rhombohedral Sc2BiAs (space group R-3m) by DFT (PBEsol) -> formation energy -1.05 eV per atom
tetragonal La2Rh4NiPdB2 (space group I4/mmm) by hybrid DFT (HSE06) -> formation energy -0.84 eV per atom
monoclinic Ba2CN2BrCl (space group Cm) by DFT-LDA -> formation energy -1.93 eV per atom
tetragonal CuAg2SnSe4 (space group I-4) by DFT (PBEsol) -> formation energy -0.18 eV per atom
Cd2Hg3S3Se2 (space group Imm2) by SCAN+rVV10 (remark: doubtful: it includes the strain energy of another functional's geometry) -> formation energy -0.39 eV per atom
rhombohedral La6IrO12 (space group R-3) by mBEEF (remark: doubtful: it includes the strain energy of another functional's geometry) -> formation energy -3.20 eV per atom
cubic InB3N4 (space group P-43m) by RPA@r2SCAN -> formation energy -0.24 eV per atom
TiZrMoIr (space group F-43m) by hybrid DFT (HSE06) (remark: doubtful: it includes the strain energy of another functional's geometry) -> formation energy -0.63 eV per atom
KLiBe2As2 (space group P-3m1) by mBEEF -> formation energy -0.54 eV per atom
rhombohedral BaMgC2O6 (space group R-3) by DFT (r2SCAN) -> formation energy -2.35 eV per atom; vs experimental value: BaMgC2O6 (R-3c): formation enthalpy = -2351 kJ/mol (298.15 K, temperature dependence of the solubility product)
Hf2Se4I3Br (space group P1) by vdW-DF-cx (remark: doubtful: it includes the strain energy of another functional's geometry) -> formation energy -1.15 eV per atom
orthorhombic Ga3AlP2Sb2 (space group Cmm2) by SevenNet-0 (machine-learned potential) -> formation energy -0.26 eV per atom
orthorhombic InGa3Al2Sb6 (space group Pmm2) by DFT (PBEsol) -> formation energy -0.10 eV per atom
Mg2HgS3 (space group Cc) by PBEsol+D3 -> formation energy -1.20 eV per atom
monoclinic Cu2CdIn2Se3S2 (space group Cm) by PET-OMAD-S (machine-learned potential) -> formation energy -0.46 eV per atom
orthorhombic MoSi2C3 (space group Imm2) by DFT (r2SCAN) -> formation energy 0.17 eV per atom
RbSbF6 (space group R-3) by DFT (PBEsol) -> formation energy -2.56 eV per atom
RbKNaRhH6 (space group P3m1) by DFT (PBEsol) -> formation energy -0.37 eV per atom
rhombohedral SrPtCuZn (space group R3m) by DFT (r2SCAN) -> formation energy -0.54 eV per atom
half-Heusler TiNiSb by DFT-LDA -> formation energy -0.56 eV per atom
hexagonal PtZn2Si (space group P6_3/mmc) by DFT (PBEsol) -> formation energy -0.36 eV per atom
orthorhombic TiTaAl4 (space group Amm2) by r2SCAN+SOC -> formation energy -0.38 eV per atom
orthorhombic Nb2PtSi2 (space group Immm) by DFT (r2SCAN) -> formation energy -0.78 eV per atom
cubic RuNiCuGa (space group F-43m) by hybrid DFT (HSE06) -> formation energy -0.11 eV per atom